First-principles data

According to DFT-PBE, rhombohedral CuBiSbCl (space group No. 160) (at 1 GPa) (remark: doubtful) has a hole effective mass (harmonic mean over directions) of 0.201 m_0.

At the PET-OMat-S (machine-learned potential) level, orthorhombic Sn3Ge2Si (space group No. 44) shows a ΔH_f of 0.06 eV per atom.

According to DFT-PBEsol, cubic Ca2FeTeO6 (space group No. 225) (using the Sr2FeTeO6 cell parameters) has a maximum local spin moment of 3.644 Bohr magnetons.

At the revPBE level, orthorhombic MgPb2S2Se (space group No. 71) shows a conduction-band effective mass of 0.24 m_0.

At the DFT-PBE level, VNb5N6 (space group P-6m2) (+2% biaxial strain in the (11-20) plane) shows an average DOS within approximately ±0.4 eV of the Fermi level of 0.276 states/eV per atom, an elastic strain energy of 15.59 meV atom⁻¹ and an average in-plane normal stress (+ tensile, − compressive) of 11.96 GPa.

At the PET-MAD-S 1.6+D3(BJ) (machine-learned potential) level, rhombohedral KTaO3 (space group No. 148) shows a cell volume per atom of 15.0 Å³ per atom. Experiment gives KTaO3 (Pm-3m) a volume of 12.69 Å³/atom (298 K, diffraction).

According to r2SCAN+rVV10, B2 AuZn (space group No. 221) has an average DOS within approximately ±0.2 eV of the Fermi level of 0.227 states/eV per atom and an average electron speed at the Fermi level of 15.26 10⁵ m/s.

According to SCAN, Ge2Si5C5 (space group P3m1) (at 1 GPa) has an average DOS within approximately ±0.4 eV of the Fermi level of 0.201 states/eV per atom.

At the DFT-PBE level, WFe2Al (space group Fm-3m) (remark: not the ground state) shows a cell volume per atom of 12.5 Å³ per atom.

According to DFT-r2SCAN, BaK3 (space group Fm-3m) (remark: without LO-TO splitting) has a highest Γ-point phonon frequency of 80 cm^-1.

At the DFT (LDA) level, rock salt ZnS (space group No. 225) (remark: doubtful) shows an average DOS within approximately ±0.2 eV of the Fermi level of 0.168 states/eV per atom.

According to MACE-MPA-0 (machine-learned potential), cubic ordered Al0.75In0.25 (space group No. 221) has a bulk modulus B of 54 GPa.

At the PW91 level, cubic PbHfO3 (remark: doubtful) shows a hole effective mass (harmonic mean over directions) of 1.695 m_0.

At the MEAM (force field) level, tetragonal MnCo4Ni3 (space group No. 115) (-1% strain applied along the [001] axis) shows an elastic strain energy of 0.528 meV atom⁻¹ and a uniaxial stress σ (positive in tension) of -1.520 GPa.

According to DFT-PBE, tetragonal ordered Cd0.2Hg0.8S (space group No. 119) has a c44 of 24.20 GPa, a VRH Poisson's ratio of 0.358, a polycrystalline longitudinal elastic wave velocity v_l of 3.294 km s⁻¹, a S-wave velocity of the polycrystalline material of 1.547 km s⁻¹ and a Debye temperature from elastic wave velocities of 173.2 K.

At the DFT-HSE06 level, a 2D sheet of PTeSbSe2 (using the PTeAsSe2 cell parameters) shows a calculated E_g (direct) of 0.765 eV.